Computed values

When Sr<sub>2</sub>NiF<sub>6</sub> (No. 164) is calculated with SCAN+rVV10, the V/N is 12 Å^3/atom.
We ran HSE06 on CdSiPAs (No. 9) and found that its V/N is 23 Å^3/atom.
When CuP<sub>4</sub> (No. 14) is calculated with MACE-MPA-0 (machine-learned potential), the V/N is 17 Å^3/atom.
We ran r2SCAN on TaW<sub>4</sub>Mo (No. 11) and found that its V/N is 16 Å^3/atom.
We ran PBEsol on WSi<sub>2</sub>C<sub>3</sub> (No. 119) and found that its V/N is 11 Å^3/atom.
When Cu2ZnGa2Se3S2 (Cm) is calculated with r2SCAN, the V/N is 21 Å^3/atom.
In experiments on Ba2SnO4 (I4/mmm), the volume is 16.17 Å³/atom (diffraction). We ran r2SCAN on Ruddlesden-Popper Ba2SnO4 (I4/mmm) and found that its V/N is 16 Å^3/atom.
When BaNiGa3 (I4mm) is calculated with PBEsol, the V/N is 20 Å^3/atom.
Experiment gives ZnAl2O4 (Fd-3m) a volume of 9.44 Å³/atom (diffraction). We ran r2SCAN on ZnAl2O4 spinel (Fd-3m) and found that its V/N is 9 Å^3/atom.
We ran PBEsol on SrFe2O6 (P-31m) and found that its V/N is 12 Å^3/atom.
When Ba2ZnSeO6 (Fm-3m) is calculated with r2SCAN, the V/N is 13 Å^3/atom.
When Ba<sub>3</sub>Ga<sub>4</sub>Si<sub>2</sub> (No. 12) is calculated with PET-OMat-S (machine-learned potential), the V/N is 28 Å^3/atom.
When Al<sub>5</sub>GaSe<sub>6</sub> (No. 8) is calculated with r²SCAN+D3(BJ), the V/N is 25 Å^3/atom.
We ran PBEsol on Nb<sub>2</sub>Au (No. 140) and found that its V/N is 18 Å^3/atom.
We ran MACE-MPA-0 (machine-learned potential) on RuIrCuAl (No. 99) and found that its V/N is 13 Å^3/atom.
We ran PBEsol on Ba2CaUO6 (P21/c) and found that its V/N is 16 Å^3/atom.
We ran PBEsol on Ti<sub>3</sub>V<sub>3</sub>Pb<sub>2</sub>O (No. 1) and found that its V/N is 15 Å^3/atom.
We ran PBEsol on YScRh<sub>2</sub>Te<sub>2</sub> (No. 115) and found that its V/N is 21 Å^3/atom.
When AgAlSTe (No. 9) is calculated with PBEsol, the V/N is 25 Å^3/atom.
We ran PBEsol on Ta<sub>2</sub>NiSi<sub>2</sub> (No. 12) and found that its V/N is 14 Å^3/atom.
We ran EAM (force field) on Zr<sub>3</sub>FeCu (No. 12) (remark: doubtful: it relaxed to a cell whose proportions differ from the given one's by over 8%) and found that its V/N is 18 Å^3/atom.
When Ba<sub>2</sub>MgO<sub>3</sub> (No. 15) is calculated with HSE06, the V/N is 18 Å^3/atom.
When ordered Na<sub>0.5</sub>Li<sub>0.5</sub>O (No. 187) is calculated with MACE-MPA-0+D3(BJ) (machine-learned potential), the V/N is 11 Å^3/atom.
When Pd4BiP (Cm) is calculated with HISS, the V/N is 17 Å^3/atom.